{"compound": "rhombohedral Al5As3Sb2", "space_group": "R3m", "method": "r²SCAN", "calculated minimum vertical band gap [eV]": 1.081}
{"compound": "PtB", "space_group": "P-3m1", "method": "r²SCAN", "E_f [eV per atom]": -0.21}
{"compound": "SrMgZnGa2", "space_group": "I-4m2", "system": "at 2 GPa", "method": "HSE06", "remark": "without LO-TO splitting", "ω_max(Γ) [cm⁻¹]": 253}
{"compound": "1T-HfS2", "space_group": "P-3m1", "system": "under uniaxial strain of +3% in the [1-100] direction, other dimensions fixed", "method": "rev-vdW-DF2", "elastic strain energy [meV atom⁻¹]": 8.154, "uniaxial tensile stress (negative in compression) [GPa]": 4.004}
{"compound": "orthorhombic Ag2B", "space_group": "Pnnm", "method": "HSE06", "remark": "doubtful: it relaxed to a cell whose proportions differ from the given one's by over 8%", "E_f [eV per atom]": 0.92}
{"compound": "orthorhombic Pb2TiHf3", "space_group": "Fmm2", "method": "HSE06", "remark": "without LO-TO splitting", "ω_max(Γ) [cm⁻¹]": 239}
{"compound": "cubic SnCoMn2", "space_group": "F-43m", "system": "(111) in-plane biaxial strain of -2%", "method": "HSE06", "remark": "doubtful: the run may have ended in a false, metastable or unconverged electronic or spin state", "spin polarization around the Fermi energy [%]": 12.72, "max. atomic spin moment m_s [μB]": 4.000}
{"compound": "trigonal Au2MgSrSi2", "space_group": "P-3m1", "method": "r²SCAN", "ρ [g/cm3]": 7.661, "nearest-neighbor distance averaged over all atoms [Å]": 2.703, "a-axis lattice constant [Å]": 4.339, "cell length c [Å]": 7.472, "average of the 7 shortest interatomic distances from the Au site [Å]": 2.730}
{"compound": "rhombohedral Sn4HgS5", "space_group": "R-3m", "method": "GGA-PBEsol", "remark": "doubtful: differences from other cells or methods may come from unequal k-meshes, smearings or other settings; without LO-TO splitting", "ω_max(Γ) [cm⁻¹]": 224}
{"compound": "tetragonal SnHgNa2S4", "space_group": "I-4", "method": "r²SCAN", "E_f [eV per atom]": -0.82}
{"compound": "1T-MnSe2", "space_group": "P-3m1", "system": "+2.25% biaxial strain in the (0001) plane, other dimensions held", "method": "optB86b-vdW", "magnetization M [Bohr magnetons per atom]": 0.95, "lab value": "MnSe2 (P-3m1): saturation moment per atom = 1.3 μB (monolayer, film, approximate, MBE-grown on GaSe-seeded GaAs)"}
{"compound": "orthorhombic In2Na4PSb", "space_group": "Amm2", "system": "cell parameters taken from Na4Ag2PSb", "method": "PET-OMat-S (machine-learned potential)", "remark": "without LO-TO splitting", "ω_max(Γ) [cm⁻¹]": 237}
{"compound": "rhombohedral Zn2HgMg2Se5", "space_group": "R3m", "system": "under uniaxial strain of +3% in the [11-20] direction, other dimensions fixed", "method": "GGA-PBEsol", "minimum optical phonon frequency ω_min at the Γ point (imaginary modes negative) [cm⁻¹]": 22.09}
{"compound": "monoclinic CaGe4O9", "space_group": "C2", "system": "(010) in-plane biaxial strain of +0.5%", "method": "r²SCAN", "elastic strain energy [meV atom⁻¹]": 0.448, "direction-averaged in-plane stress σ_ip (positive for tension) [GPa]": 1.182}
{"compound": "monoclinic AuAgCuNa3C6", "space_group": "Cm", "method": "PBEsol+SOC", "remark": "doubtful: it includes the strain energy of another functional's geometry", "mixing energy relative to Na3Ag2AuC6 and Na3Cu2AuC6 in the C2/m structure [meV atom⁻¹]": 0.490}
{"compound": "δ-Ni2Al3", "space_group": "P-3m1", "system": "uniaxially strained by -2% along [11-20]", "method": "MACE-MPA-0 (machine-learned potential)", "remark": "without LO-TO splitting", "ω_max(Γ) [cm⁻¹]": 365}
{"compound": "tetragonal SnCa2GeAs4", "space_group": "I-4", "method": "r²SCAN", "electron band mass [m₀]": 1.37}
{"compound": "hexagonal HfTe2", "space_group": "P63mc", "system": "at a pressure of 4.5 GPa", "method": "r2SCAN+D3(BJ)", "electronic DOS in a window of about ±0.2 eV centered on the Fermi energy [states/eV per atom]": 0.266}
{"compound": "rhombohedral AgAuZnLa", "space_group": "R3m", "method": "SevenNet-l3i5 (machine-learned potential)", "remark": "without LO-TO splitting", "ω_max(Γ) [cm⁻¹]": 144}
{"compound": "trigonal GaSrP", "space_group": "P3m1", "method": "GGA-PBEsol", "elastic stiffness constant C44 [GPa]": 41.72, "Poisson's ratio (Voigt–Reuss–Hill average)": 0.249, "speed of sound (longitudinal, polycrystalline) [km s⁻¹]": 4.496, "transverse sound velocity v_t of the polycrystalline aggregate [km s⁻¹]": 2.598, "θ_D from the mean sound velocity [K]": 298.8}
{"compound": "orthorhombic Ti3NbC4", "space_group": "Cmmm", "method": "GGA-PBEsol", "calculated VBM–CBM gap [eV]": 0.00}
{"compound": "tetragonal LiLa5S8", "space_group": "I-4", "method": "TASK", "remark": "doubtful", "hole effective mass (harmonic mean over directions) [m₀]": 1.025}
{"compound": "tetragonal ZnLiKTe2", "space_group": "I-4m2", "method": "PET-OMat-S (machine-learned potential)", "minimum optical phonon frequency ω_min at the Γ point (imaginary modes negative) [cm⁻¹]": 60.05}
{"compound": "CaGa2S2Te2", "space_group": "C2", "method": "PET-OMAD-S+D3(BJ) (machine-learned potential)", "bulk modulus B [GPa]": 31}
{"compound": "cubic BiAuPt6", "space_group": "Fm-3m", "method": "HSE06", "calculated VBM–CBM gap [eV]": 0.00}
{"compound": "HfMo2Si6", "space_group": "C222", "method": "GGA-PBEsol", "modulus of rigidity (Hill average) [GPa]": 141.8, "Young's modulus (Voigt–Reuss–Hill average) [GPa]": 340.6, "Poisson's ratio (Voigt–Reuss–Hill average)": 0.201, "speed of sound (longitudinal, polycrystalline) [km s⁻¹]": 7.311, "transverse sound velocity v_t of the polycrystalline aggregate [km s⁻¹]": 4.471, "θ_D from the mean sound velocity [K]": 609.5}
{"compound": "orthorhombic VNb2N3", "space_group": "Amm2", "method": "WC", "remark": "doubtful: it includes the strain energy of another functional's geometry", "E_f [eV per atom]": -1.51}
{"compound": "tetragonal CdSb2", "space_group": "I4122", "system": "(110) in-plane biaxial strain of -0.75%", "method": "GGA-PBEsol", "remark": "without LO-TO splitting", "ω_max(Γ) [cm⁻¹]": 172}
{"compound": "tetragonal Pt2Mn3", "space_group": "P4/mmm", "system": "under uniaxial strain of +2% in the [100] direction, other dimensions fixed", "method": "r²SCAN", "remark": "not the ground state; doubtful", "elastic strain energy [meV atom⁻¹]": 6.063, "uniaxial tensile stress (negative in compression) [GPa]": -0.804}
{"compound": "tetragonal ZnRh2Hf", "space_group": "P4/mmm", "method": "GGA-PBEsol", "remark": "without LO-TO splitting", "ω_max(Γ) [cm⁻¹]": 223}
{"compound": "rutile GeO2", "system": "shear strain of +1.8% between the [001] and [100] directions", "method": "r²SCAN", "total (electronic + ionic) dielectric constant": 12.9, "lab value": "unstrained GeO2 (P42/mnm): static permittivity = 14.5 (single crystal, in the basal plane, infrared reflectance)"}
{"compound": "monoclinic Ga2S3", "space_group": "Cc", "system": "-1% uniaxial strain along [010]", "method": "r²SCAN", "calculated minimum vertical band gap [eV]": 2.330, "lab value": "unstrained Ga2S3 (α, monoclinic, Cc): optical gap = 3.44 eV"}